trigonal LaScAg2Cd2P4 (P3m1), 1 + 1 superlattice | DFT-PBEsol | volume 20.1 Å³/atom
tetragonal Co4ZrTiSi4 (cobalt zirconium titanium silicide) (P4/mmm), 1 + 1 superlattice | DFT-PBEsol | volume 12.8 Å³/atom
tetragonal germanium disulfide (P42/nmc) | PET-OMat-S+D3(BJ) (machine-learned potential) | volume 21.6 Å³/atom; vs measured: GeS2 (I-42d): volume = 22.88 Å³/atom (diffraction)
LaAg2AlIn (P4/mmm), 2 + 2 superlattice | DFT-PBEsol | volume 22.4 Å³/atom
tetragonal Zr3Au2In intermetallic (P4/mmm) | DFT-r2SCAN | volume 20.4 Å³/atom
antiperovskite Sc3InN (Pm-3m) | DFT-PBEsol | volume 17.3 Å³/atom; vs measured: volume = 17.60 Å³/atom (diffraction)
tetragonal LaCePt8 intermetallic (P4/nmm), 2 + 2 superlattice | DFT-r2SCAN | volume 18.9 Å³/atom
orthorhombic KRbBr2F2 (Cmme), 2 + 2 superlattice | DFT-PBEsol | volume 24.8 Å³/atom
FePtAuCu (I-4m2) | DFT-r2SCAN | volume 14.2 Å³/atom
tetragonal BaCaCuZn4Ge3 (P-4m2), 2 + 2 superlattice | DFT-HSE06 | volume 20.2 Å³/atom
hexagonal PuGaSn intermetallic (P6/mmm), 1 + 1 superlattice | DFT-r2SCAN | volume 23.3 Å³/atom
CsScO2 (R-3m) | DFT-HSE06 | volume 16.0 Å³/atom
rhombohedral InBiTeSe (R-3m), 2 + 2 superlattice | DFT-r2SCAN | volume 31.1 Å³/atom
alpha-molybdenum diboride | DFT-r2SCAN | volume 8.8 Å³/atom; vs measured: volume = 8.14 Å³/atom (diffraction)
zinc-blende aluminum nitride | DFT-PBEsol | volume 10.5 Å³/atom; vs measured: AlN (P63mc): volume = 10.43 Å³/atom (diffraction)
hexagonal manganese (P6/mmm) | DFT-PBEsol | volume 10.4 Å³/atom; vs measured: Mn (I-43m): volume = 12.20 Å³/atom (diffraction)